Calculated properties

At the the learned potential PET-MAD, at its own relaxed structure and not DFT's level, Tc4Os3Al [Pmmm, #47] shows an equilibrium volume predicted by a machine-learned interatomic potential of 14.28 Å^3/atom, a MLIP formation energy (MLIP-relaxed structures) of 0.030 eV/atom and a MLIP energy above competing phases (MLIP-relaxed structures) of 228 meV atom⁻¹. According to the learned potential PET-MAD, at its own relaxed structure and not DFT's, Y2Cu2O5 [I-42d, #122] has an equilibrium volume predicted by a machine-learned interatomic potential of 11.75 Å^3/atom, a MLIP formation energy (MLIP-relaxed structures) of -2.379 eV/atom and a MLIP energy above competing phases (MLIP-relaxed structures) of 103 meV atom⁻¹. In the lab, Y2Cu2O5 (Pna21) shows a volume of 13.05 Å³/atom (diffraction) and a formation enthalpy of -2210 kJ/mol (powder, 298.15 K). According to the learned potential PET-MAD, at its own relaxed structure and not DFT's, yttrium(III) telluride [Immm, #71] has an equilibrium volume predicted by a machine-learned interatomic potential of 35.75 Å^3/atom, a MLIP formation energy (MLIP-relaxed structures) of -1.688 eV/atom and a MLIP energy above competing phases (MLIP-relaxed structures) of 31 meV atom⁻¹. At the the learned potential PET-MAD, at its own relaxed structure and not DFT's level, BaPdAl2O5 [P42/m] shows an equilibrium volume predicted by a machine-learned interatomic potential of 13.90 Å^3/atom, a MLIP formation energy (MLIP-relaxed structures) of -2.603 eV/atom and a MLIP energy above competing phases (MLIP-relaxed structures) of 122 meV atom⁻¹. According to the learned potential PET-MAD, at its own relaxed structure and not DFT's, La2ZnO4 [Pnma, #62] has an equilibrium volume predicted by a machine-learned interatomic potential of 16.62 Å^3/atom, a MLIP formation energy (MLIP-relaxed structures) of -3.062 eV/atom and a MLIP energy above competing phases (MLIP-relaxed structures) of 47 meV atom⁻¹. At the the learned potential PET-OMATPES, at its own relaxed structure and not DFT's level, U2Ni3Ir [P63/mmc] shows an equilibrium volume predicted by a machine-learned interatomic potential of 15.22 Å^3/atom, a MLIP formation energy (MLIP-relaxed structures) of -0.356 eV/atom and a MLIP energy above competing phases (MLIP-relaxed structures) of 44 meV atom⁻¹. According to the learned potential PET-MAD, at its own relaxed structure and not DFT's, zinc phosphide [I4_122, #98] has an equilibrium volume predicted by a machine-learned interatomic potential of 18.86 Å^3/atom, a MLIP formation energy (MLIP-relaxed structures) of 0.184 eV/atom and a MLIP energy above competing phases (MLIP-relaxed structures) of 478 meV atom⁻¹. In experiments on Zn3P2 (P42/nmc), the volume is 18.59 Å³/atom (diffraction) and the formation enthalpy is -165.3 kJ/mol (298 K). According to the learned potential PET-MAD, at its own relaxed structure and not DFT's, Ba3WP4 [Pnma, #62] has an equilibrium volume predicted by a machine-learned interatomic potential of 29.60 Å^3/atom, a MLIP formation energy (MLIP-relaxed structures) of -1.113 eV/atom and a MLIP energy above competing phases (MLIP-relaxed structures) of -63 meV atom⁻¹. According to the learned potential PET-MAD, at its own relaxed structure and not DFT's, ordered BeSb0.5P1.5 [Cc, #9] has an equilibrium volume predicted by a machine-learned interatomic potential of 18.30 Å^3/atom, a MLIP formation energy (MLIP-relaxed structures) of -0.206 eV/atom and a MLIP energy above competing phases (MLIP-relaxed structures) of 114 meV atom⁻¹. At the the learned potential PET-MAD, at its own relaxed structure and not DFT's level, Ta2O5 [C2/c] shows an equilibrium volume predicted by a machine-learned interatomic potential of 13.07 Å^3/atom, a MLIP formation energy (MLIP-relaxed structures) of -3.002 eV/atom and a MLIP energy above competing phases (MLIP-relaxed structures) of 90 meV atom⁻¹. Measurements on Ta2O5 (Pmmm) find a volume of 12.73 Å³/atom (diffraction). Measurements on Ta2O5 (phase not stated) find a formation enthalpy of -2050 kJ/mol, or -3.035 eV/atom (298 K). According to the learned potential PET-MAD, at its own relaxed structure and not DFT's, Pd3AgGe [P4/mbm, #127] has an equilibrium volume predicted by a machine-learned interatomic potential of 16.02 Å^3/atom, a MLIP formation energy (MLIP-relaxed structures) of -0.298 eV/atom and a MLIP energy above competing phases (MLIP-relaxed structures) of 66 meV atom⁻¹. According to the learned potential PET-MAD, at its own relaxed structure and not DFT's, BiSbS4 [I4_1/a, #88] has an equilibrium volume predicted by a machine-learned interatomic potential of 24.47 Å^3/atom, a MLIP formation energy (MLIP-relaxed structures) of -0.114 eV/atom and a MLIP energy above competing phases (MLIP-relaxed structures) of 186 meV atom⁻¹.